Nb2N3 [C2/c] | r2SCAN | average volume per atom: 12 Å³/atom
Tc2BH [P63/mmc] | r2SCAN | average volume per atom: 9 Å³/atom
CsPtTlP2 [Cmcm] | r²SCAN+rVV10 | average volume per atom: 28 Å³/atom
Pb4B5P5O24 [C2] | r2SCAN | average volume per atom: 12 Å³/atom
PrRe2C2 [Fddd] | r2SCAN | average volume per atom: 15 Å³/atom
W3Mn3C [P4/mmm] | r2SCAN | average volume per atom: 13 Å³/atom
ScHfCuZn [F-43m] | PBEsol | average volume per atom: 17 Å³/atom
Ti3Se4 [P63/m] | r2SCAN | average volume per atom: 22 Å³/atom
Sc2Ta4O2Se11 [P-1] | r²SCAN+rVV10 | average volume per atom: 23 Å³/atom
LuOBr [P4/nmm] | r2SCAN | average volume per atom: 20 Å³/atom [experiment: volume 19.73 Å³/atom (293 K, diffraction)]
AcGeTe4 [Pmn21] | r²SCAN+D4 | average volume per atom: 33 Å³/atom
HfNbS4 [P2/m] | r2SCAN | average volume per atom: 22 Å³/atom
Na2YInO4 [R-3m] | r²SCAN+rVV10 | average volume per atom: 13 Å³/atom
Ca2RhBN2 [P4/mmm] | r2SCAN | average volume per atom: 14 Å³/atom
AlB2-type ScZn2 | r2SCAN | average volume per atom: 17 Å³/atom
NiAs-type NiPo | r2SCAN | average volume per atom: 20 Å³/atom